Pt3Ni2Au in P4/mmm, pressure: 2.5 GPa by EAM (force field) (remark: without LO-TO splitting) => top zone-centre optical mode 240 cm^-1
Cd2MgSe2Te in P3m1 by HSE06 => calculated minimum direct band gap 1.639 eV
SnHfSi2O8 in Cmm2 by LDA => CBM effective mass 0.38 m_0
Ta6CuSn in Pm-3 by MS-PBEl => atomic volume 17 A^3/atom
Ir2CoAl4 in R-3m by MACE-MPA-0 (machine-learned potential) (remark: without LO-TO splitting) => top zone-centre optical mode 341 cm^-1
ordered W0.25Mo0.75S2 in P-6m2, +2.25% [1-100]/[0001] shear strain by PET-OMAD-S+D3(BJ) (machine-learned potential) => frequency of the lowest Γ-point optical mode (negative values denote imaginary frequencies) 19.86 cm^-1
PbSiP2 in I-42d by PET-OMAD-S (machine-learned potential) => frequency of the lowest Γ-point optical mode (negative values denote imaginary frequencies) 38.06 cm^-1
LiCa2NS in P4/mmm by r2SCAN => ΔE_f -1.4 eV atom⁻¹
3R-WS2 in R3m, under uniaxial strain of +2.4% in the [1-100] direction by rev-vdW-DF2 => atomic volume 18 A^3/atom [observed: unstrained WS2 (R3m): volume = 17.74 Å³/atom (diffraction)]
Al7N2P4As in R3m by PBEsol => atomic volume 18 A^3/atom
Th2N2Se in P-3m1, under uniaxial strain of -2% in the [1-100] direction by LAK => ΔE vs. the undeformed cell 3.763 meV per atom, applied uniaxial stress (σ > 0 for tension) -2.795 GPa
IrWO5 in Amm2 by SCAN => electronic density of states near the Fermi level (within about 0.2 eV) 0.231 states/eV per atom
Cr2AlB in P6_3/mmc by PBEsol => electronic density of states near the Fermi level (within about 0.2 eV) 0.881 states/eV per atom
W2CuCS2 in P3m1, in the Nb2CuCS2 lattice by PBEsol => electronic density of states near the Fermi level (within about 0.2 eV) 0.371 states/eV per atom, Drude plasma energy ħω_p averaged over directions 3.332 eV, in-plane Drude plasma frequency 3.958 eV, free-carrier plasma energy in the c direction 1.405 eV, orientation-averaged ρλ product 19.90 10⁻¹⁶ Ω m², ρλ perpendicular to the c-axis 14.23 10⁻¹⁶ Ω m²
Pb4SnS3Se2 in Imm2 by HSE06 => atomic volume 27 A^3/atom
Ti2Mo2S5Te3 in P3m1, under uniaxial strain of +0.75% in the [1-100] direction by HSE06+D3(BJ) => atomic volume 20 A^3/atom
SbAlPAs in Cc, on the lattice of TlAlPAs by HSE06 => electronic density of states near the Fermi level (within about 0.2 eV) 0.168 states/eV per atom
KRhSe2 in P-3m1 by MACE-MPA-0 (machine-learned potential) => frequency of the lowest Γ-point optical mode (negative values denote imaginary frequencies) 75.04 cm^-1
BiHAt2 in P6_3/mmc by optB86b-vdW => calculated minimum direct band gap 0.854 eV
W3NbMo2Ru3Ni3 in P-1 by PET-OMat-S (machine-learned potential) => transverse wave speed c_T in a polycrystalline solid 2.856 km/s, Debye temperature from elastic constants 392.7 K
AlPS2Te2 in P1 by LDA => calculated band gap E_g 0.8 eV
Y2LiSb4 in P-4m2 by PBEsol => calculated band gap E_g 0.0 eV
MgAu2F8 in C2/m by r²SCAN+D3(BJ) => frequency of the lowest Γ-point optical mode (negative values denote imaginary frequencies) 18.52 cm^-1
Cd2HgZn3Se6 in P3m1 by r2SCAN => CBM effective mass 0.08 m_0